DFT results

r2SCAN+D3(BJ) gives C<sub>2</sub>ClNO (No. 2) (at a pressure of 1.5 GPa) an atomic volume of 15.0 Å^3/atom.

r²SCAN predicts that Ta<sub>2</sub>SiC (No. 194) (using the Zr<sub>2</sub>SiC cell parameters) has a near-Fermi-level density of states (DOS, window half-width ≈ 0.2 eV) of 0.381 states/eV per atom.

GGA-PBEsol predicts that BaCuSeO<sub>6</sub> (No. 149) (using the BaCuTeO<sub>6</sub> cell parameters) has a near-Fermi-level density of states (DOS, window half-width ≈ 0.2 eV) of 0.596 states/eV per atom.

r²SCAN predicts that Ti<sub>4</sub>Pd<sub>3</sub>Pt (No. 42) has a cell length a of 5.554 angstrom, a b of 9.174 angstrom, a c-axis lattice parameter of 9.720 angstrom, a theoretical density of 9.467 g/cm^3 and a mean nearest-neighbour (NN) spacing of 2.717 angstrom.

HSE06+D3 predicts that tetradymite (Bi<sub>2</sub>Te<sub>2</sub>S) (No. 166) ([1-100], [0001] shear strain component = +6.75%) has a calculated energy gap of 0.68 eV. When unstrained Bi2Te2S (R-3m) is measured, the band gap is 0.22 eV (polycrystal, from the Seebeck coefficient against temperature).

mTASK gives Zr<sub>3</sub>TiC<sub>2</sub>Sn<sub>2</sub> (No. 156) (uniaxially strained by +3.6% along [11-20], zero transverse strain) a near-Fermi-level density of states (DOS, window half-width ≈ 0.2 eV) of 0.380 states/eV per atom.

r²SCAN gives Al<sub>2</sub>NP (No. 31) a bulk modulus B of 125 GPa.

HSE gives Rb<sub>2</sub>MnFeC<sub>6</sub>N<sub>6</sub> (No. 225) (using the Cs<sub>2</sub>MnFeC<sub>6</sub>N<sub>6</sub> cell parameters) (remark: doubtful: a control may not isolate what it is meant to, or may not be quite as described) a calculated energy gap of 1.96 eV.

r²SCAN predicts that Pd<sub>3</sub>NiSn<sub>2</sub>Sb<sub>6</sub> (No. 148) has a theoretical density of 8.228 g/cm^3, a mean nearest-neighbour (NN) spacing of 2.634 angstrom, a cell length a of 9.183 angstrom, a c-axis lattice parameter of 11.16 angstrom and an average Ni-site bond length (6 nearest neighbors) of 2.599 angstrom.

HSE predicts that V<sub>3</sub>Se<sub>2</sub>Te<sub>4</sub> (No. 187) (remark: doubtful: it includes the strain energy of another functional's geometry) has a ΔE<sub>f</sub> of -0.58 eV atom⁻¹.

r²SCAN predicts that Hf<sub>2</sub>Cu<sub>2</sub>GeSiSb<sub>2</sub> (No. 115) has an atomic volume of 18.3 Å^3/atom.

MACE-MPA-0 (machine-learned potential) predicts that V<sub>7</sub>Co (No. 139) has an atomic volume of 13.0 Å^3/atom.